Calculated properties

OFR2 gives MnP-type NiSi [Pnma] a bulk modulus of 180 GPa. As measured, it has a bulk modulus of 165 GPa (powder, 300 K, synchrotron X-ray diffraction in a diamond anvil cell).
B3LYP gives scheelite-type KIO4 a computed band gap of 4.60 eV.
r²SCANh gives rutile SnO2 [P42/mnm] (on the r2SCAN structure) a computed least direct gap of 2.65 eV. When it is measured, the band gap is 3.6 eV (n-type).
r²SCAN0 predicts that EuPd2Si2 [I4/mmm] has a lattice constant a of 4.256 Å and a lattice constant c of 9.882 Å. When EuPd2Si2 (I4/mmm) is measured, a = 4.242, c = 9.88 Å (295 K, synchrotron powder X-ray diffraction).
revPBE+D3 predicts that green phase BaTm2CuO5 has an energy of formation of -2.73 eV per atom.
HSEsol predicts that gamma-InSe has a volume of 29.4 Å³ per atom.
GGA-PBEsol gives CaTiSiO5 [No. 15] a bulk modulus of 129 GPa. Experiment gives it a bulk modulus of 131.4 GPa (titanite A2/a, isothermal, high-pressure A2/a phase, fit to data above 3.6 GPa, K' fixed at 4, high-pressure X-ray diffraction).
revPBE+D3 gives Cd2SiO4 [No. 70] a lattice constant a of 6.049 Å, a lattice constant b of 9.842 Å and a lattice constant c of 11.945 Å. Experimentally, Cd2SiO4 (Fddd) has a = 6.011 Å (single crystal, single-crystal X-ray diffraction, on the paper's own axes).
BLYP gives BaMgF4 [No. 36] a computed band gap of 6.78 eV. As measured, it has an optical gap of 9.5 eV (absorption onset from transmission and excitation spectra).
HSE06 hybrid DFT predicts that FeSi-type MnSi has an energy of formation of 0.00 eV per atom. Experimentally, it has a formation enthalpy of -14.48 kcal/mol (298 K).
BEEF-vdW gives Rb2CuCl4 [Cmce] an isotropic shear modulus of 6.92 GPa, an isotropic Young's modulus of 17.8 GPa, an isotropic Poisson's ratio of 0.285, an elastic constant C11 of 33.6 GPa, an elastic constant C12 of 9.3 GPa and an elastic constant C13 of 9.2 GPa.
B3LYP predicts that delta-CsSnI3 has a computed least direct gap of 3.34 eV.
revPBE+D3 gives Ca3Fe2Si3O12 [No. 230] a spin moment of Fe of 3.85 μB.
BEEF-vdW gives NaH3Se2O6 [No. 14] an energy of formation of -0.99 eV per atom. Experiment gives it a formation enthalpy of -1316.6 kJ/mol (single crystal, 298.15 K, solution/reaction calorimetry).
HSE06+D3 gives scheelite-type BaMoO4 (remark: of the electrons alone, at long wavelengths) a refractive index of 1.81 and a birefringence of 0.00741.
r2SCAN meta-GGA predicts that Ni2Si [Pnma] has an energy of formation of -0.52 eV per atom. Measurements on it find a formation enthalpy of -132 kJ/mol, or -0.455 eV/atom (anti-PbCl2 type, low-temperature form, 298 K).
GGA-PBEsol gives Ba2YInTe5 [Cmc21] a lattice constant a of 4.515 Å, a lattice constant b of 20.017 Å and a lattice constant c of 13.921 Å. As measured, it has a = 4.514, b = 20.087, c = 14.093 Å (153 K, diffraction, on the paper's own axes).
revPBE gives K2EuSiSe5 [No. 14] an energy of formation of -1.06 eV per atom.
vdW-DF2 predicts that A15 Nb3Ge [Pm-3n] has a lattice constant a of 5.275 Å. Experimentally, it has a = 5.143 Å (A15, CVD, unirradiated, about 76 at% Nb, X-ray diffraction).
HSE06 hybrid DFT gives rock salt HfC [No. 225] a volume of 12.4 Å³ per atom.
B3LYP gives wolframite-type MgWO4 an energy of formation of -2.66 eV per atom. Experiment gives it a formation enthalpy of -345.2 kcal/mol (298 K).
HSE06, corrected for spin-orbit coupling predicts that C15 HfCo2 [Fd-3m] has an energy of formation of -0.17 eV per atom. Experiment gives it a formation enthalpy of -118.2 kJ/mol (298 K, direct synthesis calorimetry).
AM05 gives CsCl-type CsI [Pm-3m] (remark: without LO-TO splitting) a top optical phonon of 46 cm⁻¹. Experiment gives it a highest zone-centre phonon of 63.7 cm⁻¹ (give or take 1.7).
revPBE predicts that LiCaAlF6 (LiCAF) has a volume of 12.6 Å³ per atom. Experimentally, it has a volume of 11.57 Å³/atom (diffraction).